Compound & Symmetry & Case & experimental value & Functional & Remark & Vacuum work function [eV] \\
\hline
rutile MoO2 & P42/mnm & (001) surface, 6.4 Å film & MoO2 (P21/c): work function = 5.9 eV (photoemission spectroscopy) & GGA-PBEsol & - & 4.72 \\
ScGe$_2$SbSe$_5$ & - & bismuth incorporated on the selenium sublattice (next to 6 Ge) in a sheet, doped with 5% bismuth & - & GGA-PBEsol & doubtful & 4.88 \\
PaPt$_3$(0001) & P6$_3$/mmc, #194 & thickness t = 10.1 Å & - & LDA & - & 4.68 \\
wilkmanite (trinickel tetraselenide) & C2/m, #12 & (110) facet, thickness t = 10.4 Å & - & GGA-PBE & - & 5.05 \\
half-Heusler ScAuSn(110) & - & thickness t = 16.1 Å & - & r²SCAN & - & 4.11 \\
iridium oxide(100) & P4$_2$/mnm, #136 & thickness t = 9.1 Å & - & GGA-PBE & - & 6.26 \\
face-centered cubic iridium(001) & - & thickness t = 17.3 Å & work function = 5.86 eV ((001) face, photoemission in a two-photon photoemission setup) & GGA-PBEsol & - & 5.66 \\
Mo$_4$GaSe$_8$(001) & F$\bar{4}$3m, #216 & thickness t = 10.1 Å & - & GGA-PBEsol & - & 4.92 \\
RuNi & - & (100)-cut slab, thickness ≈ 8 Å, indexed as {111} in the underlying cubic cell & - & LDA & - & 5.36 \\
LiGeSi(11$\bar{2}$0) & R3m, #160 & thickness t = 5.8 Å & - & r2SCAN+D3(BJ)-ATM & - & 4.11 \\
hcp ruthenium(0001) & P6$_3$/mmc, #194 & thickness t = 12.7 Å & work function = 5.52 eV (single crystal, (0001) face, photoemission) & GGA-PBEsol & - & 5.14 \\
Pd$_2$SnGe(100) & Pmn2$_1$, #31 & thickness t = 3.6 Å & - & LDA & - & 4.68 \\
MoTe2 & - & neutral Mo vacancy in a sheet, 36-atom cell & - & GGA-PBEsol & - & 4.58 \\
LaCo2Ge2 & I4/mmm & (100) surface, 6.0 Å film & - & r²SCAN & - & 3.83 \\
ZrSeTe & P3m1 & sheet, 5 layers & - & r2SCAN+D3(BJ) & - & 4.99 \\
titanium diantimonide(101) & I4/mcm, #140 & thickness t = 10.8 Å & - & LDA & - & 4.32 \\
Ru5Rh2 & C2/m & (100) surface, 8.8 Å film & - & r²SCAN & - & 4.76 \\
β-Sn & I41/amd & (110) surface, 16.5 Å film & Sn (A5, I41/amd): work function = 4.31 eV (photoelectric) & LDA & - & 4.58 \\
SrSnP & - & (100)-cut slab, ≈9-Å-thick layer with the outermost Sn substituted by Sb, indices in the ordered crystal's lattice basis & - & r2SCAN+rVV10 & - & 3.77 \\
fcc gold(111) & - & thickness t = 12.0 Å & work function = 5.31 eV (fcc, (111) face) & LDA & - & 5.64 \\
NbWSe$_4$ & - & freestanding sheet & - & HSE03 & doubtful: the step to a band edge, which was taken from another method's bands, may not hold here & 5.50 \\
CoAgAl$_2$(110) & P4/mmm, #123 & thickness t = 4.0 Å & - & GGA-PBEsol & - & 4.59 \\
zeta-Nb$_4$C$_3$(11$\bar{2}$0) & - & thickness t = 4.7 Å & - & GGA-PBE & - & 3.70 \\
Ni2InSb & Pmn21 & (010) surface, 6.1 Å film & - & GGA-PBEsol & - & 4.13 \\